Computed values

orthorhombic GdFeO3 (gadolinium orthoferrite) in Pnma
functional: HSE06
volume: 11 Å³/atom
experiment: volume = 11.50 Å³/atom (diffraction)

orthorhombic Na2W2O7 (sodium ditungstate) in Cmce
functional: r2SCAN+D4
calculated least direct gap: 4.37 eV

tetragonal CuN3 (copper(I) azide) in I4_1/a
functional: rev-vdW-DF2
calculated band gap: 1.3 eV
experiment: band gap = 4.17 eV

NaCl-type neodymium nitride
functional: vdW-DF2
volume: 18 Å³/atom
experiment: volume = 16.58 Å³/atom (diffraction)

beta-gallium(III) selenide in Cc, at the r2SCAN geometry
functional: HISS
calculated least direct gap: 2.49 eV
experiment: band gap = 1.98 eV (β, 300 K, electrical)

marcasite-type chromium diantimonide
functional: HSEsol
lattice constant a: 6.096 Å
lattice constant b: 6.909 Å
lattice constant c: 3.233 Å
experiment: a = 6.025, b = 6.871 Å (marcasite, X-ray diffraction, on the paper's own axes)

rock-salt SnTe in Fm-3m
functional: optB88-vdW
remark: negative for an imaginary frequency, so the structure is unstable in this method
TO phonon at Γ: -50.5 cm⁻¹
experiment: zone-centre TO phonon = 3.2 meV (rock salt, 4 K)

rock salt strontium telluride, geometry from r2SCAN plus rVV10 nonlocal correlation
functional: LC-ωPBE
calculated least direct gap: 7.86 eV
experiment: smallest direct gap = 3.6 eV (optical spectroscopy)

spinel tin nitride
functional: r2SCAN+rVV10
formation energy: 0.0 eV/atom

AgAuTe4 in P2/c
functional: PBE0
elastic constant C33: 74.6 GPa
elastic constant C44: 14.4 GPa
elastic constant C66: 22.5 GPa

pyrite-type osmium diselenide
functional: revPBE
volume: 18 Å³/atom
experiment: volume = 17.52 Å³/atom (diffraction)

tetragonal dimolybdenum nitride
functional: AM05
volume: 12 Å³/atom
experiment: volume = 11.76 Å³/atom (diffraction)

zinc blende ZnS
functional: r2SCAN+D4
formation energy: -1.0 eV/atom
experiment: formation enthalpy = -205.98 kJ/mol (298 K, more stable of two crystalline forms)

monoclinic Bi3O4Cl in C2/c
functional: PBEsol
volume: 18 Å³/atom
experiment: volume = 18.66 Å³/atom (293 K, diffraction)

inverse Heusler Fe2CoGa
functional: RPBE
volume: 12 Å³/atom
experiment: Fe2CoGa (Fm-3m): volume = 11.99 Å³/atom (diffraction)

rutile iron(II) fluoride in P4_2/mnm
functional: r2SCANh
spin moment of Fe: 3.43 μB
experiment: ordered moment = 4.05 μB (rutile, powder, for Fe, neutron diffraction)

orthorhombic PbFeO(BO3) in Pnma
functional: PBE+U
lattice constant a: 7.292 Å
lattice constant b: 6.090 Å
lattice constant c: 8.378 Å
experiment: a = 6.984, b = 5.974, c = 8.345 Å (diffraction, on the paper's own axes)

monoclinic rubidium gold iodide (RbAuI3) in C2/m
functional: r2SCAN, corrected for spin-orbit coupling
formation energy: -0.8 eV/atom

rhodochrosite (manganese carbonate)
functional: PBE+U
elastic constant C33: 109 GPa
elastic constant C44: 35.3 GPa
elastic constant C66: 53.7 GPa
experiment: C33 = 133 GPa (Brillouin scattering), C44 = 44.5 GPa (Brillouin scattering), C66 = 66 GPa (Brillouin scattering)

cubic RuO2 (ruthenium(IV) oxide) in Pa-3
functional: optB86b-vdW
lattice constant a: 4.849 Å
experiment: a = 4.859 Å (time-of-flight neutron powder diffraction)

tetragonal TlGaTe2 (thallium gallium telluride) in I4/mcm
functional: rVV10
formation energy: -0.3 eV/atom

orthorhombic LiNiPO4 (lithium nickel phosphate) in Pnma
functional: PBE+U
remark: without LO-TO splitting
highest zone-center phonon: 1092 cm-1

rock salt cesium fluoride in Fm-3m, at the r2SCAN geometry
functional: r2SCAN with spin-orbit coupling, by independent particles and with the shift to HSE06's gap, at long wavelengths
refractive index: 1.52
birefringence: 0.000
experiment: refractive index = 1.481 (at 589 nm)

hexagonal sodium antimonide
functional: MS2
formation energy: -0.4 eV/atom
experiment: formation enthalpy = -200 kJ/mol

calcite-type iron borate, at the r2SCAN+U geometry
functional: LAK
calculated band gap: 2.2 eV

YbFe2O4 in R-3m
functional: r2SCAN
lattice constant a: 3.439 Å
lattice constant c: 24.972 Å
experiment: a = 3.455, c = 25.054 Å (X-ray diffraction)

triclinic silver molybdenum oxide (Ag6Mo10O33) in P-1
functional: HSE06+D3
calculated least direct gap: 3.32 eV

KV4O10 in Cmcm
functional: r2SCAN
volume: 13 Å³/atom
experiment: volume = 13.26 Å³/atom (diffraction)

YIG (YIG)
functional: r2SCAN
elastic constant C33: 271 GPa
elastic constant C44: 75.4 GPa
elastic constant C66: 75.4 GPa
experiment: C44 = 76.59 GPa (garnet, single crystal)

c-zirconium(IV) nitride in I-43d, at the r2SCAN geometry
functional: G₀W₀@r2SCAN
calculated least direct gap: 1.48 eV
experiment: band gap = 1.6 eV (cubic Th3P4 type, direct; spectroscopy combined with theory, soft X-ray spectroscopy)

CTGS (CTGS)
functional: PBE
formation energy: -2.6 eV/atom

monoclinic K3Cr2P3S12 in P2_1/c, geometry from r2SCAN plus rVV10 nonlocal correlation
functional: B3LYP
calculated least direct gap: 3.49 eV